Computed values

WAs (P63mc)
functional: r2SCAN
average DOS within approximately ±0.2 eV of the Fermi level: 0.887 states/eV per atom
average electron speed at the Fermi level: 3.712 10⁵ m/s

L12 Fe3Ga (Pm-3m)
functional: r2SCAN
average DOS within approximately ±0.2 eV of the Fermi level: 0.361 states/eV per atom
average electron speed at the Fermi level: 3.612 10⁵ m/s
degree of spin polarisation around E_F: -49.39 %
maximum site-projected spin moment: 2.547 μB
experiment: Fe3Ga (Fm-3m): ordered moment 2.5 μB (for Fe)

beta′-AgZn (Pm-3m)
functional: LDA
average DOS within approximately ±0.2 eV of the Fermi level: 0.244 states/eV per atom
average electron speed at the Fermi level: 14.65 10⁵ m/s

niccolite (NiAs), in the MnAs lattice
functional: r2SCAN
average DOS within approximately ±0.2 eV of the Fermi level: 0.630 states/eV per atom
average electron speed at the Fermi level: 5.332 10⁵ m/s
maximum site-projected spin moment: 0.000 μB

TiSSe, 2D slab
functional: optB88-vdW
average DOS within approximately ±0.2 eV of the Fermi level: 0.218 states/eV per atom

LiAlPCl (R3m)
functional: LDA
average DOS within approximately ±0.2 eV of the Fermi level: 0.407 states/eV per atom
average electron speed at the Fermi level: 2.372 10⁵ m/s

B2 PtAl
functional: r2SCAN+rVV10
average DOS within approximately ±0.2 eV of the Fermi level: 0.309 states/eV per atom
average electron speed at the Fermi level: 10.68 10⁵ m/s

Ge2Ga2Te5 (P-3m1), -1.5% (0001) biaxial strain
functional: rev-vdW-DF2
remark: doubtful
average DOS within approximately ±0.2 eV of the Fermi level: 0.409 states/eV per atom
elastic strain energy: 3.240 meV/atom

Si2CGe (Pmm2), shear strain of +2.25% between the [100] and [001] directions
functional: PBEsol+SOC
average DOS within approximately ±0.2 eV of the Fermi level: 0.143 states/eV per atom

Hf2ZrCN2 (P3m1)
functional: LDA
average DOS within approximately ±0.2 eV of the Fermi level: 0.282 states/eV per atom

PtPdTe2Se2 (Pm), at 1 GPa
functional: PBE
average DOS within approximately ±0.2 eV of the Fermi level: 0.419 states/eV per atom

Zn2PbSb (Pm)
functional: PBE
average DOS within approximately ±0.2 eV of the Fermi level: 0.403 states/eV per atom
average electron speed at the Fermi level: 9.362 10⁵ m/s

CrB-type SrSi
functional: optB88-vdW
average DOS within approximately ±0.2 eV of the Fermi level: 0.361 states/eV per atom
direction-averaged Drude plasma frequency: 2.513 eV
direction-averaged ρλ: 36.59 10⁻¹⁶ Ω m²

RuCoNi (I4mm)
functional: LDA
average DOS within approximately ±0.2 eV of the Fermi level: 1.608 states/eV per atom
average electron speed at the Fermi level: 2.678 10⁵ m/s
maximum site-projected spin moment: 0.002 μB

W3Ag (P2/m), +1% (001) biaxial strain
functional: r2SCAN
average DOS within approximately ±0.2 eV of the Fermi level: 0.621 states/eV per atom

Ag2MnSi (Fm-3m)
functional: PBEsol
average DOS within approximately ±0.2 eV of the Fermi level: 0.337 states/eV per atom
average electron speed at the Fermi level: 6.644 10⁵ m/s
degree of spin polarisation around E_F: -28.09 %
maximum site-projected spin moment: 3.787 μB

InGa3N4 (Pm-3m)
functional: WC
average DOS within approximately ±0.2 eV of the Fermi level: 0.075 states/eV per atom

NbW3CN3 (Cm)
functional: MS2
average DOS within approximately ±0.2 eV of the Fermi level: 0.495 states/eV per atom

GdCoAgB2 (I-4m2)
functional: PBEsol
average DOS within approximately ±0.2 eV of the Fermi level: 0.725 states/eV per atom
degree of spin polarisation around E_F: -5.69 %
maximum site-projected spin moment: 6.817 μB

PdTiMoSe6, 2D slab
functional: vdW-DF-cx
average DOS within approximately ±0.2 eV of the Fermi level: 0.208 states/eV per atom

LaZn2 (Imma), (001)-plane biaxial strain: +1.6%, cell clamped out of plane
functional: PBEsol
average DOS within approximately ±0.2 eV of the Fermi level: 0.820 states/eV per atom
elastic strain energy: 4.291 meV/atom
⟨σ_∥⟩ (tension positive): 2.207 GPa

Ni2H (R-3m), +0.5% uniaxial deformation along [0001]
functional: PBE
average DOS within approximately ±0.2 eV of the Fermi level: 1.169 states/eV per atom
average electron speed at the Fermi level: 2.148 10⁵ m/s
degree of spin polarisation around E_F: -53.65 %
maximum site-projected spin moment: 0.216 μB
elastic strain energy: 0.146 meV/atom
uniaxial stress σ (positive in tension): 1.184 GPa

ordered Sn0.25Ge0.75 (R3m)
functional: LDA
average DOS within approximately ±0.2 eV of the Fermi level: 0.042 states/eV per atom

InGaNAs (R3m), under uniaxial strain of +2% in the [0001] direction, other dimensions fixed
functional: PW91
average DOS within approximately ±0.2 eV of the Fermi level: 0.122 states/eV per atom